Computed values

CoTi [Pm-3m] was studied in DFT (PBEsol) (remark: doubtful), where its formation energy from the elements equals -0.4 eV/atom. As measured, CoTi (Pm-3m) has a formation enthalpy of -82.6 kJ/mol, or -0.428 eV/atom (298 K, direct synthesis calorimetry).
Within SevenNet-l3i5 (machine-learned potential), a two-dimensional crystal of monoclinic LiFeI₄ [C2/m, no. 12] (1 layer) (remark: doubtful: it includes the strain energy of another functional's geometry) is found to have a formation energy from the elements of -0.5 eV/atom.
Within DFT (r2SCAN), Li2AlInSe4 [I-4] is found to have a formation energy from the elements of -1.2 eV/atom.
Within DFT (PBE), triclinic Ca₃CdC₄O₁₂ [P-1, no. 2] is found to have a formation energy from the elements of -2.1 eV/atom.
Within DFT (LDA), a sheet of Bi5SbTe3Se6 (remark: doubtful: it includes the strain energy of another functional's geometry) is found to have a formation energy from the elements of -0.2 eV/atom.
Within PET-OMAD-S (machine-learned potential), hexagonal NbSSe [P6₃mc, no. 186] (remark: doubtful: it includes the strain energy of another functional's geometry) is found to have a formation energy from the elements of -1.0 eV/atom.
Within DFT (PBEsol), BaSrBiSb5 [P4/mmm] is found to have a formation energy from the elements of -0.5 eV/atom.
Within DFT (PBEsol), NaLaZn4P4 [P2/m] is found to have a formation energy from the elements of -0.6 eV/atom.
Within DFT (PBEsol), trigonal PdNiIn₃ [P3m1, no. 156] is found to have a formation energy from the elements of -0.3 eV/atom.
Within DFT (PBE), monoclinic Cd₄Mg₂Zn₂Se₃Te₅ [Pm, no. 6] (remark: doubtful: it includes the strain energy of another functional's geometry) is found to have a formation energy from the elements of -0.6 eV/atom.
Within PET-OMat-S (machine-learned potential), CoPd [P-6m2] is found to have a formation energy from the elements of 0.1 eV/atom.
Within DFT (PBE), trigonal CdMnTe₂ [P3m1, no. 156] (remark: not the ground state; doubtful: it includes the strain energy of another functional's geometry) is found to have a formation energy from the elements of -0.2 eV/atom.
Within rev-vdW-DF2, a sheet of SnSb2Te4 [R-3m] (1 layer) is found to have a formation energy from the elements of -0.1 eV/atom.
orthorhombic TaW₂MoS₈ [Pmm2, no. 25] was studied in PBE+D3(BJ), where its formation energy from the elements equals -1.0 eV/atom.
Within PET-OMAD-S (machine-learned potential), monoclinic Sc₄PdPtCd₂Zn₄ [Cm, no. 8] is found to have a formation energy from the elements of -0.5 eV/atom.
orthorhombic Ga₅AsSb₄ [Imm2, no. 44] was studied in MACE-MPA-0 (machine-learned potential), where its formation energy from the elements equals -0.2 eV/atom.